Q: What does DFT-r2SCAN give for hexagonal NbTi4N3 (space group #194)?
A: The magnetic moment per atom is 0.00 μB per atom.

Q: What does r²SCAN+rVV10 give for orthorhombic K2N4O3 (space group #38)?
A: The magnetic moment per atom is 0.00 μB per atom.

Task: estimate the Boltzmann equation in r²SCAN result for monoclinic CsInTeO3BrCl (space group #14) (temperature: 300).
Answer: average lattice thermal conductivity at 300 K from the Boltzmann transport equation with r2SCAN 0.55 W/(m K), r2SCAN BTE phonon thermal conductivity κph in the direction of poorest heat conduction at 300 K 0.31 W/(m K), lattice thermal conductivity anisotropy ratio κ_max/κ_min at 300 K (BTE, r2SCAN) 2.96, mean relative phonon linewidth at 300 K (BTE, r2SCAN) 3.96 % and r2SCAN BTE coherent share of κ_lat at 300 K 25.52 %

Q: What does r²SCAN+rVV10 give for KNaSi2O5 (space group P21/c)?
A: The bulk modulus is 51 GPa.

Q: What does r²SCAN, from the Fermi surface give for cubic Ta3HfC4 (space group #221)?
A: The average unscreened plasma frequency is 7.35 eV.

Q: What does DFT-HSE06 give for BaAu2S2 (space group I41/amd)?
A: The calculated bandgap energy is 2.46 eV.
In experiments on BaAu2S2 (I41/amd), the band gap is 2.49 eV.

Q: What does DFT-r2SCAN give for trigonal InLiSeS (space group #156)?
A: The bulk modulus is 49 GPa.

Q: What does DD-r²SCANH with spin-orbit coupling give for rhombohedral Zn3Cu6As4S12 (space group #146)?
A: The calculated bandgap energy is 1.53 eV.

Q: What does AMSET (r²SCAN's bands fitted to HSE06's, with spin-orbit coupling) give for monoclinic SnGeO4 (space group #13) (temperature: 300, bands: hse06, carriers: electrons, doping: 19)?
A: The μe (AMSET, 300 K) is 341 cm2/V·s, the electron mobility μe at 300 K along the second-highest-mobility axis (AMSET) is 336 cm2/V·s, the relative contribution of polar optical phonons to electron scattering in the pure crystal at 300 K is 94 %, the Fröhlich scattering rate for electrons in the pristine material at 300 K is 20.3 per ps, the AMSET-calculated mobility at 300 K for an electron concentration of 10¹⁹ cm⁻³ is 206 cm2/V·s and the electrical conductivity at an electron concentration of 10¹⁹ cm⁻³ and 300 K (AMSET) is 330 S/cm.

Q: What does DFT-HSE06 give for monoclinic GaInAg2Te2Se2 (space group #5)?
A: The calculated bandgap energy is 1.12 eV.

Q: What does DFT-r2SCAN give for Ni4GeSi3 (space group Pm)?
A: The bulk modulus is 172 GPa.

Q: What does DFT-r2SCAN give for a (411) slab of tetragonal ZnAs2 (zinc diarsenide) (space group #98)?
A: The surface formation energy is 0.53 J/m².